First-principles data

Pb₂Rh [#140]
functional: DFT (PBEsol)
volume: 22 Å³/atom
experiment: volume 21.64 Å³/atom (diffraction)

AlN [#225]
functional: MEAM (force field)
volume: 9 Å³/atom
experiment: AlN (P63mc): volume 10.43 Å³/atom (diffraction)

ordered NbWS₂.₅Te₁.₅ [#8]
functional: PBE+D3(BJ)
volume: 20 Å³/atom

Nb₂HfSr₃O₉ [#65]
functional: r2SCAN meta-GGA
volume: 13 Å³/atom